DFT results

[LDA] AlRe3 (Fm-3m): heat of formation = 0.01 eV per atom
[r2SCAN] magnesium cadmium zinc oxide MgCd2Zn3O6 (C2) (remark: doubtful: it includes the strain energy of another functional's geometry): heat of formation = -1.65 eV per atom
[PBE] GeSc2Te4 (I-4m2) (remark: doubtful: it includes the strain energy of another functional's geometry): heat of formation = -0.78 eV per atom
[LDA] palladium platinum nickel silicide Pd3Pt2NiSi3 (Pm) (remark: doubtful: it includes the strain energy of another functional's geometry): heat of formation = -0.72 eV per atom
[PBEsol] rhombohedral LaOF (R-3m): heat of formation = -3.89 eV per atom; vs experiment: formation enthalpy = -1211 kJ/mol (powder, 298 K, oxide melt drop solution calorimetry)
[MACE-MPA-0 (machine-learned potential)] HgCd2S2Se (P3m1): heat of formation = -0.47 eV per atom
[optB88-vdW] AuGa intermetallic (Pnma) (remark: doubtful: it includes the strain energy of another functional's geometry): heat of formation = -0.23 eV per atom
[PBE] PtNiCuZn intermetallic (Pmm2): heat of formation = -0.19 eV per atom
[revPBE] Mg6SeSTe4 (C2/m): heat of formation = -1.00 eV per atom
[optB88-vdW] titanium palladium silicide TiPdSi2 (Pmn21) (remark: doubtful: it includes the strain energy of another functional's geometry): heat of formation = -0.43 eV per atom
[LDA] molybdenum selenide MoSe2 (P21/m) (remark: doubtful: it includes the strain energy of another functional's geometry): heat of formation = -0.60 eV per atom; vs experiment: MoSe2 (P63/mmc): formation enthalpy = -234.2 kJ/mol (powder, 298.15 K, fluorine-combustion calorimetry)
[optB86b-vdW] rubidium tantalum niobium oxide Rb2TaNbO6 (I4mm) (remark: doubtful: it includes the strain energy of another functional's geometry): heat of formation = -2.75 eV per atom
[LDA] Y2Ga2AlN5 (Cm) (remark: doubtful: it includes the strain energy of another functional's geometry): heat of formation = -1.13 eV per atom
[PBE] Cu3Sn2Bi intermetallic (P-3m1): heat of formation = 0.03 eV per atom
[LDA] PtSTe (P3m1), sheet, 1 layer (remark: doubtful: it includes the strain energy of another functional's geometry): heat of formation = -0.28 eV per atom
[PBE] PtZnGa8 intermetallic (C222): heat of formation = -0.14 eV per atom
[r2SCAN] YInScAlN4 (Cm) (remark: doubtful: it includes the strain energy of another functional's geometry): heat of formation = -1.21 eV per atom
[PBEsol] Na2TaNbO6 (R3): heat of formation = -2.67 eV per atom
[PBEsol] CoNi3Ge2Si2 (Pm): heat of formation = -0.42 eV per atom
[SevenNet-0 (machine-learned potential)] VMnAlB2 (Amm2): heat of formation = -0.61 eV per atom
[MACE-MPA-0 (machine-learned potential)] zinc tin oxide ZnSnO3 (C2/m): heat of formation = -1.70 eV per atom
[PBEsol] scandium gallium oxide ScGaO3 (R3c): heat of formation = -2.76 eV per atom
[PBE+D3(BJ)] In3GaTeSe3 (Cm), 2D form, 1 ML: heat of formation = -0.36 eV per atom
[PBEsol] indium aluminum gallium telluride In5Al2GaTe8 (C2): heat of formation = -0.28 eV per atom
[PBE] PbSi5C6 (P31m): heat of formation = 0.07 eV per atom
[PBEsol] aluminum gallium fluoride Al2GaF9 (P-3m1): heat of formation = -3.25 eV per atom
[PBEsol] La2Pd2Pt2Ga3Al3 (P-3m1): heat of formation = -0.88 eV per atom
[r2SCAN+rVV10] Si5Ge3 (P-43m) (remark: doubtful: it includes the strain energy of another functional's geometry): heat of formation = 0.02 eV per atom
[SevenNet-0+D3(BJ) (machine-learned potential)] 4H-SnS2 (P63mc): heat of formation = -0.54 eV per atom; vs experiment: SnS2 (hexagonal, P-3m1): formation enthalpy = -0.5307 eV/atom (298.15 K)
[PET-OMat-S+D3(BJ) (machine-learned potential)] HfSn2SSe5 (Cm), 2D form, 1 ML: heat of formation = -0.60 eV per atom
[PBEsol] Pt2GeSi (Pm): heat of formation = -0.62 eV per atom
[revPBE+D3(BJ)] lithium silver copper chloride LiAg2Cu2Cl5 (Cm) (remark: doubtful: it includes the strain energy of another functional's geometry): heat of formation = -0.63 eV per atom